formula; symmetry; case; functional; remark; result; measured
monoclinic YSc2Al3N6; #8; neutral vacancy on the nitrogen sublattice (site 1 of 6), 24 atoms/cell; GGA-PBE; -; maximum change in position of a host atom 0.123 Å; -
orthorhombic Ba2PtH6(110) surface; #64; 5.4 Å thin film; HSE; -; calculated direct band gap 2.940 eV; -
ZrSiC2; R3m; (11-20) surface, 9.9 Å film; optB88-vdW; doubtful: it includes the strain energy of another functional's geometry; surface formation energy 1.5 J m-2; -
trigonal HfZr2S6(10-10) surface; #164; 8.1 Å thin film; GGA-PBEsol; -; electron affinity 5.5 eV; -
Zn2SnGeO6; R3; -; DFT-LDA; -; K0 186 GPa; -
rhombohedral ordered RuGe0.75Si0.25; #146; substitutional aluminum on the silicon site, 1 out of 4; GGA-PBEsol; -; ΔE_sub 0.2 eV; -
SnGeSe4; P-3m1; Bi substituting for Sn, 1 in 4; PBE+D3(BJ); -; density of states within about 0.4 eV of the Fermi energy 0.354 states/eV per atom; -
rutile SnO2; #136; -; HSE06@PBE; -; "calculated largest spacing between adjacent energy levels near the Fermi level 2.729 eV; calculated energy gap between occupied and unoccupied states 2.729 eV"; band gap = 3.8 eV (rutile, powder, UV-vis-NIR diffuse reflectance)
orthorhombic CoNiGe2; #26; -; GGA-PBEsol; -; average volume per atom 13 A^3/atom; -
Mo2Se2STe; -; sheet; LAK; -; ionisation energy 5.4 eV; -
CuO; P42/mmc; (101) surface, 10.1 Å film; GGA-PBEsol; -; density of states within about 0.2 eV of the Fermi energy 0.593 states/eV per atom; -
NbWTeS3; -; two-dimensional structure; GGA-PBEsol; -; "nearest-neighbor distance averaged over all atoms 2.467 Å; separation of the outermost nuclei along the surface normal 3.604 Å; a 3.201 Å; unit-cell parameter b 5.747 Å; mean S–neighbor distance (3 nearest neighbors) 2.418 Å; mean Te–neighbor distance (3 nearest neighbors) 2.808 Å"; -
antiperovskite Ca3SnO; #221; -; GGA-PBE; -; a 4.848 Å; a = 4.83 Å (cubic antiperovskite)
tetragonal TaVRu2(110) surface; #123; 6.2 Å thin film; rSCAN; doubtful: it includes the strain energy of another functional's geometry; surface formation energy 2.8 J m-2; -
Cu2GaAlS4; I-4; Ge substituting for Al, 1 in 4; GGA-PBE; -; "a 5.376 Å; c-axis length 10.66 Å; average distance from the dopant site to its 4 nearest neighbors 2.441 Å; volume change per atom 1.439 %"; -
tetragonal ordered Al0.75In0.25; #139; -; GGA-PBE; -; average volume per atom 19 A^3/atom; -
CoNi3Si4; Pm; Al substituting for Ni (site 2 of 3), under +2% of biaxial strain in the (100) plane (on the ordered crystal's own axes), 8.33% Al; GGA-PBEsol; -; "a 5.105 Å; unit-cell parameter b 3.304 Å; c-axis length 5.738 Å; average distance from the dopant site to its 10 nearest neighbors 2.560 Å; volume change per atom 1.271 %"; -
cubic diamond (C); -; (111) slab, 16.5-Å-thick slab passivated with hydrogen; r²SCAN; -; surface energy γ relative to the bulk crystal and gas-phase H2 -0.953 J m-2; -
ScAgSn; P31m; -; r²SCAN; -; "a 7.159 Å; c-axis length 4.320 Å"; -
hexagonal ordered W0.5Mo0.5Se2; #187; substitutional tantalum on the molybdenum site, 1 out of 4; r²SCAN; doubtful: it includes the strain energy of another functional's geometry; ΔE_sub -0.4 eV; -
AlB2-type TaB2; -; neutral oxygen at an interstitial site, 24 atoms/cell; GGA-PBEsol; -; density of states within about 0.4 eV of the Fermi energy 0.275 states/eV per atom; -
monoclinic InGaS3(010) surface; #9; 10.0 Å thin film; HSE06@PBE; -; electron affinity 4.8 eV; -
monoclinic ordered Hf0.5Ti0.5Si2; #12; -; DFT-LDA; -; density of states within about 0.4 eV of the Fermi energy 0.269 states/eV per atom; -
FeCoNi; -; (010)-cut slab, around 9 Å in thickness, indices relative to the ordered structure's axes, outermost Fe exchanged for Mn; r²SCAN; -; work function Φ 4.4 eV; -
NiSi2; Fm-3m; (111) surface, 6.3 Å film; GGA-PBE; -; work function Φ 4.5 eV; NiSi2 (Fm-3m): work function = 5.03 eV
triclinic ZnIn3Al6; #1; -; MACE-MPA-0 (machine-learned potential); -; ΘD (elastic) 169.5 K; -
Sn2Pt2Se5S3; -; two-dimensional structure; GGA-PBE; -; CBM effective mass 0.66 m₀; -
monoclinic BiVO4; #15; -; GGA-PBE; -; "mass density 7.041 g/cm3; nearest-neighbor distance averaged over all atoms 1.910 Å; a 11.70 Å; unit-cell parameter b 4.842 Å; c-axis length 5.479 Å; lattice angle β of the conventional cell 100.1 °"; density = 6.95 g/cm³ (clinobisvanite, from X-ray cell), a = 5.19, b = 11.7, c = 5.09 Å (monoclinic clinobisvanite, X-ray diffraction, on the paper's own axes)
Fe3Sn; -; (0001) film, about 8 Å thick, with Si for the outermost Sn; GGA-PBE; -; work function Φ 4.5 eV; -
tetragonal ZrVSi; #129; -; AM05; -; density of states within about 0.2 eV of the Fermi energy 0.500 states/eV per atom; -
rhombohedral CdSnAs2(11-20) surface; #166; 4.0 Å thin film; r²SCAN; -; surface formation energy 0.3 J m-2; -
W3MoTe7Se; Pm; sheet, 1 layer; PBE+D3(BJ); doubtful; work function Φ 4.3 eV; -